First-principles data

At the WC level, a neutral Mg-on-Co antisite in Mg2CoAl3 (space group P63/mmc) (36-atom cell) shows a density of states N(E) averaged over approximately EF ± 0.4 eV of 0.421 states/eV per atom.
According to r2SCAN+rVV10, a Pd substitutional on Pt (PdPt) in PtNi3CuAl3 (space group P4mm) (substitution level 1/4) has a substitution energy of 0.1 eV.
According to TM, the (100) surface of IrRh2Zn (space group I-4m2) (7.6 Å film) has a work function φ of 5.0 eV.
At the r2SCAN meta-GGA level, Au substituting for Cu in CuAl2O4 (space group I41/amd) (1 in 4) shows a density of states N(E) averaged over approximately EF ± 0.4 eV of 0.276 states/eV per atom, a spin polarisation in the vicinity of the Fermi level of -37.65 %, a net spin magnetisation per cell of 2.903 μB and a highest spin magnetic moment among all atomic sites of 0.676 μB.
According to r2SCAN meta-GGA, Sc3AsTe2 (space group C2/c) has a lattice constant a of 7.125 angstrom, a lattice constant b of 12.17 angstrom and a c of 7.013 angstrom.
According to r2SCAN meta-GGA, a BaMgS2(100) slab (space group Pnma) (film thickness 10.7 Å) has a surface energy γ of 0.6 J m-2.
At the r2SCAN meta-GGA level, a La6NiSn2(111) slab (space group Fm-3m) (film thickness 5.9 Å) shows a density of states N(E) averaged over approximately EF ± 0.2 eV of 1.319 states/eV per atom.
According to MACE-MPA-0 (machine-learned potential), a PdIn2(100) slab (space group I4/mcm) (film thickness 6.5 Å) has a surface energy γ of 0.7 J m-2.
At the r2SCAN meta-GGA level, a TiNb2Ru3(11-20) slab (space group P-3m1) (film thickness 4.4 Å) shows a surface energy γ of 2.1 J m-2.
At the PET-OMat-S (machine-learned potential) level, TaNbC2 (space group R3m) shows a heat of formation of -0.6 eV/atom.
At the MS0 level, Pt2SSe2Te (space group Pm) shows a density of states N(E) averaged over approximately EF ± 0.4 eV of 0.230 states/eV per atom.
At the HSE06 hybrid DFT level, Zr3VIn2C2 (space group P3m1) shows a theoretical band gap Eg of 0.0 eV.
At the DFT-LDA level, a Ti5V3C2N2(010) slab (space group Cm) (film thickness 6.8 Å) shows a density of states N(E) averaged over approximately EF ± 0.2 eV of 0.958 states/eV per atom and a spin polarisation in the vicinity of the Fermi level of 6.29 %.
At the MACE-MPA-0 (machine-learned potential) level, LaYRuPd (space group F-43m) shows a heat of formation of -0.5 eV/atom.
Experiment gives bulk LiIO3 (P63) a band gap of 4.43 eV (experimental indirect gap at room temperature). According to HSE06@PBE, a hexagonal LiIO3(10-10) slab (film thickness 4.7 Å) has a theoretical band gap Eg of 5.9 eV.
At the r2SCAN+rVV10 level, HfSn4S2Se8 (space group P3m1) shows a lattice constant a of 3.778 angstrom and a c of 30.85 angstrom.
According to r2SCAN meta-GGA, a SrMgSn(010) slab (space group Pnma) (film thickness 4.9 Å) has a work function φ of 2.9 eV.
According to DFT (PBEsol), Sb substituting for W in WCrO4 (space group Cmmm) (1 in 4) (remark: not the ground state) has a density of states N(E) averaged over approximately EF ± 0.4 eV of 0.244 states/eV per atom, a spin polarisation in the vicinity of the Fermi level of 9.56 %, a net spin magnetisation per cell of 12.58 μB and a highest spin magnetic moment among all atomic sites of 2.490 μB.
According to DFT (PBEsol), CrAsTe (space group P213) has a theoretical largest gap near EF of 0.512 eV and a theoretical gap between the highest occupied and lowest unoccupied levels of 0.512 eV.
At the DFT (PBEsol) level, a MgRuCoSi(110) slab (space group F-43m) (film thickness 12.3 Å) shows a surface energy γ of 1.9 J m-2.
At the r2SCAN meta-GGA level, a Ru substitutional on Re (RuRe) in Cs3ReO4 (space group Imm2) (substitution level 1/4) shows a net spin magnetisation per cell of 1 μB and a highest spin magnetic moment among all atomic sites of 0.532 μB.
At the DFT (PBEsol) level, Sc2ZrIn (space group I4/mmm) (remark: without LO-TO splitting) shows an ω_max(Γ) of 236 1/cm.
According to HSE06 hybrid DFT, a HfRh6Al5(010) slab (space group Cmmm) (film thickness 18.9 Å) (remark: doubtful: it includes the strain energy of another functional's geometry) has a surface energy γ of 1.9 J m-2.
At the HSE06 hybrid DFT level, a K2SnBr4(100) slab (space group C2/m) (film thickness 18.6 Å) shows a theoretical lowest direct band-gap energy E_dir of 3.340 eV.